First-principles data

At the DFT (PBEsol) level, CdAg₂SiSeTe₃ (Aem2) (42% unlike-species pairs, Cm ordering) shows a mean atomic volume of 29.1 A^3/atom.
According to hybrid DFT (HSE06), Bi₂Ba (C2/m) has a mean atomic volume of 39.6 A^3/atom.
At the DFT (r2SCAN) level, MoZr₂Sb (P4/mmm) shows a mean atomic volume of 20.4 A^3/atom.
At the rev-vdW-DF2 level, silane (C2/c) (at a pressure of 2 GPa) shows a mean atomic volume of 10.0 A^3/atom.
According to DFT (r2SCAN), HgCdBeSe₃ (P3m1) ((0001) biaxial strain, ε = -1%) has a mean atomic volume of 24.8 A^3/atom.
At the DFT (LDA) level, sederholmite (nickel selenide) shows a mean atomic volume of 14.3 A^3/atom. Measurements on NiSe (P63/mmc) find a volume of 15.51 Å³/atom (diffraction).
At the DFT (LDA) level, MgVS2 (C2/m) shows a mean atomic volume of 15.8 A^3/atom.
At the DFT (PBEsol) level, AuCd5 (P21/m) shows a mean atomic volume of 19.9 A^3/atom.
According to bond-order (force field), SC16 gallium arsenide (Pa3̄) has a mean atomic volume of 20.7 A^3/atom. In the lab, GaAs (F-43m) shows a volume of 22.59 Å³/atom (diffraction).
At the DFT (PBEsol) level, Li₄HF₃ (Pm3̄m) shows a mean atomic volume of 8.0 A^3/atom.
At the DFT (r2SCAN) level, Ag₃Mg (Pmmn) shows a mean atomic volume of 17.4 A^3/atom. Experiment gives Ag3Mg (Pm-3m) a volume of 17.34 Å³/atom (diffraction).
At the SevenNet-l3i5 (machine-learned potential) level, In₂Sc₂La₂O (I4/mmm) shows a mean atomic volume of 24.9 A^3/atom.
According to PET-OMat-S (machine-learned potential), Cu₄MgCaSr₂As₄ (C2/m) has a mean atomic volume of 20.6 A^3/atom.
At the DFT (r2SCAN) level, ordered Cd₀.₂Hg₀.₆Mg₀.₂Se (Imm2) shows a mean atomic volume of 28.8 A^3/atom.
At the MACE-MPA-0 (machine-learned potential) level, WMg₃N₄ (C2/m) shows a mean atomic volume of 12.8 A^3/atom.
According to SCAN0, cubic CsPbBr3 (Pm-3m) has a mean atomic volume of 41.1 A^3/atom. In the lab, it shows a volume of 40.45 Å³/atom (diffraction).
At the DFT (PBEsol) level, LaLuSc2Se6 (P3m1) shows a mean atomic volume of 24.6 A^3/atom.
At the hybrid DFT (HSE06) level, Hg₃ZnBeTe₅ (Pm) ((001) biaxial strain, ε = -3%) shows a mean atomic volume of 30.1 A^3/atom.
At the DFT (PBEsol) level, In2GaAlN4 (Amm2) (+1% uniaxial strain along [100]) shows a mean atomic volume of 13.1 A^3/atom.
According to MACE-MPA-0 (machine-learned potential), AlVLa₂O₆ (P4/mmm) has a mean atomic volume of 11.7 A^3/atom.
According to r²SCAN+D3(BJ)-ATM, CsRbNaAs (P63mc) has a mean atomic volume of 37.3 A^3/atom.
According to DFT (PBEsol), SnGeC4 (P3m1) has a mean atomic volume of 10.8 A^3/atom.
According to N12, Al₂Rh₄FeMg (P4/mmm) has a mean atomic volume of 13.4 A^3/atom.
At the HSEsol level, WSi₈ (I4/mmm) shows a mean atomic volume of 13.6 A^3/atom.
At the DFT (LDA) level, ZrTiC2 (P-3m1) shows a mean atomic volume of 11.1 A^3/atom.
At the DFT (r2SCAN) level, ordered Ag₂Si₀.₂₅Ge₀.₇₅S₃ (P1) shows a mean atomic volume of 22.0 A^3/atom.
At the OFR2 level, Pb₂Ag₂Sr (P4/nmm) shows a mean atomic volume of 26.8 A^3/atom.
According to DFT (r2SCAN), ordered Hf₀.₅Zr₀.₅PtPd₂ (P4/mmm) ((110) biaxial strain, ε = -0.8%) has a mean atomic volume of 15.8 A^3/atom.
At the DFT (PBEsol) level, NiCr₂Ge (P4/mmm) shows a mean atomic volume of 11.5 A^3/atom.
According to PET-OMAD-S (machine-learned potential), WAs (Pnma) has a mean atomic volume of 16.0 A^3/atom.
At the DFT (LDA) level, rhombohedral arsenic ((0001) biaxial strain, ε = -2.4%) (remark: doubtful: it relaxed to a cell whose proportions differ from the given one's by over 8%) shows a mean atomic volume of 20.0 A^3/atom. In experiments on unstrained As (R-3m), the volume is 21.30 Å³/atom (4 K, diffraction).
According to MACE-MPA-0 (machine-learned potential), Al₆Ti₅ (Cmmm) has a mean atomic volume of 16.1 A^3/atom.